Calculated properties

According to r²SCAN, the nickel silicide Ni$_9$Si (Cmmm) has a lowest plasma frequency of any direction of 4.07 eV, a highest plasma frequency of any direction of 4.95 eV, a plasma frequency along a of 4.90 eV, a plasma frequency along b of 4.07 eV, a plasma frequency along c of 4.95 eV and a root-mean-square Fermi velocity of 2.99 10⁵ m/s. At the r²SCAN level, LiGdCu$_8$Sb$_6$F$_{48}$ (Fm$\bar{3}$m) shows a volume of 16.4 Å³/atom. According to r2SCAN+rVV10, the indium selenide InSe$_2$ (C2/m) has a binding energy of a hydrogen-like donor of 14.2 meV, an orbital radius of a hydrogen-like donor of 35.4 Å and a static permittivity that screens a point charge of 14.1. According to r²SCAN, the Sr-Ir compound SrIr$_2$ (Fd$\bar{3}$m) (elements: metals) has an energy of the cheapest swap of two unlike atoms of 4.15 eV. According to r²SCAN, FeB (Cmcm) has a density of 6.88 g/cm³, an energy above competing phases of -52 meV/atom, a cohesive energy of 5.68 eV/atom and a states at Fermi level of 0.46 per eV per atom. In experiments on FeB (orthorhombic, Pnma), the density is 6.73 g/cm³ (theoretical density). At the r²SCAN level, the (1 1 0) face of wurtzite-derived orthorhombic zinc tin nitride (Pna2$_1$) shows a work function of 5.08 eV. When ZnSnN2 (Pna21) is measured, the work function is 4.04 eV (film, (001) face, UPS). At the r2SCAN+rVV10 level, CZSiS (C2/m) shows a volume of 18.4 Å³/atom. In experiments on Cu2ZnSiS4 (Pmn21), the volume is 18.26 Å³/atom (296 K, diffraction). According to the study of a defect (r2SCAN, against HSE06's band edges), interstitial H in CuHgBe2AlTe5 (C222) has a defect's formation energy in mid-gap, under the growth that favours it of 1.21 eV. According to r²SCAN, the (0 1 0) face of Ta$_3$O$_7$Br (Cmcm) has a surface energy of 0.03 J/m2. According to r2SCAN+rVV10 with independent particles and HSE06's gap, KTmZrSe4 (P2/c) (gap: HSE06, wavelength: 589, thickness: 500) has a spread of the onset of absorption between polarisations of 0.18 eV, an absorption coefficient at 589 nm of 0.00 per μm, a limiting solar efficiency of a film 500 nm thick of 10.7 % and an electronic permittivity by independent particles of 6.29. At the r2SCAN+rVV10 level, a neutral vacant Se site in strontium platinum selenide Sr$_5$PtSe$_4$ (R$\bar{3}$m) shows a change of the net moment by a vacancy of 0.56 μB. According to r2SCAN+rVV10, the indium gallium sulfide InGa$_3$S$_5$ (P2$_1$) has a volume of 23.0 Å³/atom. According to r2SCAN+rVV10, the indium gallium arsenide InGaAs$_2$ (P$\bar{4}$2c) has a volume of 25.2 Å³/atom. According to r2SCAN+rVV10, Be$_2$Si$_2$C$_3$ (P4$_2$/nmc) has a net magnetic moment of 0.00 μB/atom. According to r²SCAN, the (10$\bar{1}$0) face of Zr-In compound Zr$_2$In (P6$_3$/mmc) has a surface energy of 1.74 J/m2. At the r²SCAN level, the (0 0 1) face of zirconium nitride Zr$_8$N$_5$ (P$\bar{4}$m2) shows a surface energy of 1.66 J/m2. According to r2SCAN+rVV10, the rubidium sodium ruthenium bromide Rb$_2$NaRuBr$_6$ (C2/m) has a density of 4.17 g/cm³, an energy above competing phases of 22 meV/atom and a cohesive energy of 3.16 eV/atom. According to r²SCAN, the (010) surface of Sr2InSbO6 (P21/c) has a surface energy of 1.40 J/m2. According to r²SCAN, HfTaC2 (P63/mmc) has a bulk modulus of 290 GPa. According to r2SCAN+U, the rubidium barium bismuth fluoride RbBaBiF$_6$ (P3) has a formation energy of -3.26 eV/atom. At the r2SCAN+rVV10 level, the actinium tungsten oxide Ac$_6$WO$_{12}$ (R$\bar{3}$) shows a mean electron effective mass of 7.44 m_e. At the r²SCAN level, the gallium boride GaB$_6$ (P$\bar{3}$m1) shows a formation energy of 0.33 eV/atom. According to r²SCAN, TaWCoNiB2 (Pmn21) has a volume of 10.4 Å³/atom. According to r2SCAN+rVV10, the (2 0 1) face of GeAs$_2$Se$_4$ (P4$_2$/m) has a surface energy of 0.36 J/m2. At the r²SCAN level, the (110) surface of Mg16Al13 (I-43m) shows a surface energy of 0.71 J/m2. At the r²SCAN level, the Mn-Ni-Al compound Mn$_7$Ni$_2$Al$_7$ (Pmmm) shows a formation energy of -0.32 eV/atom. At the r²SCAN level, Ti3TaN2 (Cmcm) shows a net magnetic moment of 0.00 μB/atom. According to HSE06, the magnesium hafnium nitride Mg$_4$Hf$_7$N$_{12}$ (C2) has a calculated least direct gap of 1.37 eV, a density of 9.34 g/cm³ and an energy above competing phases of 44 meV/atom. At the revTPSS level, ScRu8Si7 (Pm-3m) shows a formation energy of -0.80 eV/atom. At the r²SCAN level, an interstitial Ag atom in InMo(PO$_4$)$_3$ (R$\bar{3}$) shows a volume that one added Ag atom takes up of 10.4 Å³ and a change of the cell's net moment with one Ag atom added of 1 μB. According to r²SCAN, rhenium monosilicide (P2$_1$3) has a density of 13.14 g/cm³, an energy above competing phases of 53 meV/atom, a cohesive energy of 6.31 eV/atom and a states at Fermi level of 0.62 per eV per atom. In the lab, it shows a density of 13.08 g/cm³ (cubic). At the r2SCAN+rVV10 level, TcTe$_7$S$_4$O$_{27}$F (P1) shows a bulk modulus of 32 GPa.